DFT results

1. Cu3Ru2 (space group R-3m): PBEsol mean atomic volume 12 Å3/atom
2. hcp Ag (space group P63/mmc): PET-MAD-S 1.6 (machine-learned potential) (remark: without LO-TO splitting) highest phonon wavenumber at q = 0 (without LO–TO splitting) 160 cm-1
3. Al2NiRh (space group P4/mmm), P = 1.5 GPa: PBE softest optical mode frequency at q = 0 (negative if unstable) 148.3 cm-1
4. Zn2MgO3 (space group P3m1), +3% (0001) biaxial strain: PET-OMAD-S (machine-learned potential) ΔE vs. the undeformed cell 12.15 meV per atom, direction-averaged in-plane stress σ_ip (positive for tension) 5.109 GPa
5. ZrBaTe6 (space group Amm2), -0.75% (001) biaxial strain: rev-vdW-DF2 (remark: doubtful) density of states N(E) averaged over approximately E_F ± 0.2 eV 0.334 states/eV per atom
6. W2MoN3 (space group P-6m2): PBE mean atomic volume 10 Å3/atom
7. RuSnBa2O6 (space group Fm-3m): PBEsol (remark: doubtful: it includes the strain energy of another functional's geometry) ΔH_f -2.0 eV per atom
8. Ti4HCl (space group P2/m): PET-OMat-S (machine-learned potential) mean atomic volume 14 Å3/atom
9. anatase TiO2 (space group I41/amd): PBE (remark: without LO-TO splitting) highest phonon wavenumber at q = 0 (without LO–TO splitting) 601 cm-1; vs measured: highest zone-centre phonon = 639 cm⁻¹ (anatase, powder, Raman)
10. hcp Co: EAM (force field) mean atomic volume 11 Å3/atom; vs measured: volume = 11.08 Å³/atom (diffraction)
11. beta-tin Ge (space group I41/amd): r2SCAN density of states N(E) averaged over approximately E_F ± 0.4 eV 0.365 states/eV per atom, energy difference ΔE relative to the diamond-type (A4) structure 364.1 meV per atom
12. VTaSc2O8 (space group I-4), -3% (001) biaxial strain: MACE-MPA-0 (machine-learned potential) ΔE vs. the undeformed cell 24.43 meV per atom, direction-averaged in-plane stress σ_ip (positive for tension) -11.99 GPa
13. Zr4CN3 (space group Pm-3m), -4.5% (001) biaxial strain: PBEsol crystal density 7.775 g cm⁻³, average nearest-neighbor distance ⟨d_NN⟩ 2.189 Å, smallest first-neighbour distance of nitrogen 2.189 Å, maximum first-shell N–neighbour separation r_max 2.335 Å, strain along the (001) plane normal 1.869 %
14. Ni4Si3Ge (space group Pm), +3% uniaxial strain along [100], other dimensions held: PBEsol ΔE vs. the undeformed cell 9.459 meV per atom, uniaxial tensile stress (negative in compression) 7.947 GPa
15. TiHfZr2O8 (space group Immm): r2SCAN calculated band-gap energy 3.0 eV
16. ordered Ge0.25Si0.75 (space group P-4m2), ε_biax = +2% in the (100) plane, all other strains zero: PBE ΔE vs. the undeformed cell 10.43 meV per atom, direction-averaged in-plane stress σ_ip (positive for tension) 3.776 GPa
17. LiIr (space group P-6m2): PBEsol mean atomic volume 13 Å3/atom; vs measured: volume = 13.36 Å³/atom (diffraction)
18. high-temperature hexagonal CuCsCl3 (space group P63/mmc), P = 1 GPa: PBEsol magnetization M 0.2 Bohr magnetons per atom
19. NbTaSb2O10 (space group Pm), +2.4% (001) biaxial strain: PBEsol (remark: doubtful) m_h* (harmonic average over directions) 2.197 mₑ
20. HfMg7 (space group Fm-3m): PBE density of states N(E) averaged over approximately E_F ± 0.2 eV 0.894 states/eV per atom
21. Sn2HfSSe5, free-standing 2D crystal, uniaxial ε = -0.5% along the shortest lattice translation: PBE (remark: doubtful) VBM depth below vacuum 5.9 eV
22. CdSe (space group P63/mmc): PBEsol Hill-averaged shear modulus G_H 13.02 GPa, Young's modulus E in the Hill approximation 36.79 GPa, C11 91.45 GPa, C12 60.14 GPa, C13 53.44 GPa, C33 117.5 GPa; vs measured: CdSe (P63mc): shear modulus = 15.3 GPa, Young's modulus = 42.17 GPa (polycrystal, 295 K, from pulse-echo speeds of sound)
23. MnP-type NiSi (space group Pnma): PBE mean atomic volume 12 Å3/atom; vs measured: volume = 12.09 Å³/atom (diffraction)
24. alpha-Si3N4 (space group P31c), +1% biaxial strain in the (0001) plane: LDA ΔE vs. the undeformed cell 3.146 meV per atom, direction-averaged in-plane stress σ_ip (positive for tension) 4.779 GPa
25. CuAsF4 (space group R-3m): LDA m_h* (harmonic average over directions) 3.953 mₑ
26. ordered Mg0.5Zn0.5O (space group C2/m), -1.2% uniaxial strain parallel to [100]: PBEsol mean atomic volume 9 Å3/atom
27. SnCsCl2Br (space group P4/mmm), +3% (001) biaxial strain: PBEsol+D3(BJ) calculated band-gap energy 0.8 eV; vs measured: unstrained SnCsCl2Br (alloy, Pm-3m): band gap = 2.42 eV (diffuse reflectance)
28. BiVS4 (space group P-6m2): PBE density of states N(E) averaged over approximately E_F ± 0.2 eV 0.685 states/eV per atom, spin polarization P close to the Fermi level -21.88 %, largest single-site spin moment (m_max) 0.690 μ_B
29. CaRuO2Se (space group P4/mmm), at 15 GPa: PW91 (remark: doubtful) magnetization M 0.0 Bohr magnetons per atom
30. Al4Se3S (space group P3m1): PBE+D3(BJ) calculated band-gap energy 1.2 eV
31. Nb2S3Te (space group P-3m1): PBE+D3(BJ) ΔH_f -1.0 eV per atom
32. AlScIn2N4 (space group Pm), +2% (100) biaxial strain: PBEsol a-axis lattice constant 5.805 Å, length of lattice vector b 3.452 Å, lattice parameter c 6.051 Å, crystal density 5.231 g cm⁻³, average nearest-neighbor distance ⟨d_NN⟩ 2.014 Å, smallest first-neighbour distance of aluminum 1.909 Å